Within DFT (PBEsol), CoNi₃Ru₆ (space group P4mm) is found to have a mass per unit volume of 11.44 g/cm3, a nearest-neighbor distance averaged over all atoms of 2.562 Å, a unit cell dimension a of 2.596 Å, a lattice parameter c of 18.12 Å and a mean Ru-site bond distance (CN = 12) of 2.593 Å.
Within DFT (r2SCAN), Ba3TaTi2O9 (space group P-3m1) is found to have an atomic volume of 13 Å³ per atom.
Within DFT (PBEsol), O₄SiW (space group Pmmm) (Pmm2 configuration, 50% heteroatomic pairs) is found to have an atomic volume of 10 Å³ per atom.
CoNiSi₄ (space group Pmmn) (under biaxial strain of +1.5% in the (100) plane) was studied in DFT (r2SCAN), where its distance from cobalt to the furthest atom in its first coordination sphere equals 2.326 Å and its εzz (z normal to the (100) plane) equals -1.200 %.
Al₂MnRh₃ (space group P4/mmm) was studied in DFT (PBEsol) (remark: not the ground state), where its total magnetic moment per atom equals 0.7 μB/atom.
chlorogermane (space group Cmc2₁) (under 2 GPa pressure) was studied in DD-r2SCANH, where its calculated band gap Eg equals 7.4 eV.
Within CHGNet 0.3.0 (machine-learned potential), NdRh3B (space group Pm-3m) is found to have a longitudinal wave velocity of the polycrystalline aggregate of 4.343 km/s, a transverse elastic wave velocity in the polycrystal of 1.639 km/s and a Debye temperature (elastic) of 222.0 K.
MgMnNNi₂ (space group P4/mmm) was studied in DFT (PBEsol), where its atomic volume equals 11 Å³ per atom.
Within TM, calcium thiosilicate (space group P2₁/m) (remark: doubtful: it includes the strain energy of another functional's geometry) is found to have a heat of formation of -1.6 eV per atom.
VWFe2Co8 (space group P-4m2) was studied in MACE-MPA-0 (machine-learned potential) (remark: without LO-TO splitting), where its highest Γ-point phonon frequency equals 402 cm^-1.
As₄W (space group C2/c) was studied in rMS-RPBEl, where its electronic density of states near the Fermi level (within about 0.2 eV) equals 0.245 states/eV per atom.
RhTa (space group P4/nmm) was studied in HSEsol, where its electronic density of states near the Fermi level (within about 0.2 eV) equals 0.615 states/eV per atom.
Mg₂O₄Sc (space group I4/mmm) was studied in MACE-MPA-0 (machine-learned potential), where its lowest zone-centre optic mode frequency (negative when imaginary) equals -229.7 cm^-1.
S₄VZr (space group I4̄) was studied in DFT (r2SCAN), where its heat of formation equals -1.1 eV per atom.
BaMg₃O₆Sr₂ (space group C2) (under +1.5% shear between [100] and [010]) was studied in vdW-DF2, where its directionally averaged hole effective mass (harmonic mean) equals 2.872 m₀.
In₂SnTe (space group Pmn2₁) was studied in v2-sregTM, where its electronic density of states near the Fermi level (within about 0.2 eV) equals 0.072 states/eV per atom.
Within hybrid DFT (HSE06), AuCuK₂Se₂ (space group C2/m) (under biaxial strain of -1.5% in the (010) plane) is found to have a distance from potassium to the furthest atom in its first coordination sphere of 3.637 Å and an εzz (z normal to the (010) plane) of 0.999 %.
Within r2SCAN+D3(BJ), Ca₂Cu₆P₅ (space group I4/mmm) (under biaxial strain of -2.4% in the (001) plane) is found to have a calculated band gap Eg of 0.0 eV. As measured, unstrained Ca2Cu6P5 (I4/mmm) has a band gap of 0 eV (a metal, no gap).
Co₈Ga₄NbTa₃ (space group Pm3̄m) (opposite spins on successive (111) layers) was studied in DFT (PBEsol), where its atomic volume equals 13 Å³ per atom.
Ag₃F₇Hf (space group R3m) was studied in DFT (r2SCAN), where its mass per unit volume equals 6.883 g/cm3, its nearest-neighbor distance averaged over all atoms equals 2.133 Å, its unit cell dimension a equals 7.330 Å, its lattice parameter c equals 9.879 Å and its mean Hf-site bond distance (CN = 7) equals 2.047 Å.
YB (space group Cmcm) was studied in SevenNet-l3i5 (machine-learned potential), where its atomic volume equals 18 Å³ per atom.
AsBi₂In₈P₃ (space group Pm) was studied in vdW-DF2, where its electronic density of states near the Fermi level (within about 0.4 eV) equals 0.451 states/eV per atom.
lead iron tantalate (space group P4/mmm) was studied in LDA (VWN) (remark: not the ground state), where its electronic density of states near the Fermi level (within about 0.2 eV) equals 0.323 states/eV per atom, its spin polarisation of the electronic states near the Fermi level equals -47.45 % and its largest local magnetic moment (spin contribution) equals 3.163 μ_B. Experiment gives Pb2FeTaO6 (alloy, R3m) an ordered moment of 3.08 μB (for Fe, 10 K, neutron powder diffraction).
Within CHGNet 0.3.0 (machine-learned potential), Mn (space group Im-3m) (at 10 GPa) is found to have an enthalpy relative to the P63/mmc phase of 38.31 meV atom⁻¹.
PtS₄Zr (space group C2/m) was studied in TASK (remark: doubtful), where its directionally averaged hole effective mass (harmonic mean) equals 1.054 m₀.
Within DFT (PBEsol), Co₃MoPt₃Ti (space group P4̄m2) is found to have a mass per unit volume of 14.20 g/cm3, a nearest-neighbor distance averaged over all atoms of 2.615 Å, a unit cell dimension a of 3.737 Å, a lattice parameter c of 7.585 Å and a mean Pt-site bond distance (CN = 12) of 2.660 Å.
Within DFT (PBEsol), Al₂CoFeIr₂Sc₂ (space group P4̄m2) is found to have a mass per unit volume of 9.576 g/cm3, a nearest-neighbor distance averaged over all atoms of 2.622 Å, a unit cell dimension a of 4.289 Å, a lattice parameter c of 6.063 Å and a mean Sc-site bond distance (CN = 8) of 2.626 Å.
Cd₃MgS₃Se (space group Pmmm) (under biaxial strain of +1.5% in the (100) plane) was studied in DFT (r2SCAN), where its atomic volume equals 21 Å³ per atom.
ordered Ba₀.₈Ca₀.₂O (space group I4/m) was studied in hybrid DFT (HSE06), where its calculated smallest direct gap equals 3.521 eV and its directionally averaged hole effective mass (harmonic mean) equals 0.914 m₀.
AlGaNp (space group P6/mmm) (under biaxial strain of +3.6% in the (0001) plane) was studied in TM, where its total magnetic moment per atom equals 1.3 μB/atom.
Pd2AuTe6 (space group P-31m) (+2.4% biaxial strain in the (0001) plane, other dimensions held) was studied in r2SCAN+rVV10, where its calculated band gap Eg equals 0.0 eV.
Ba₃Ge₂O₈Sr (space group Amm2) was studied in BEEF-vdW, where its atomic volume equals 15 Å³ per atom.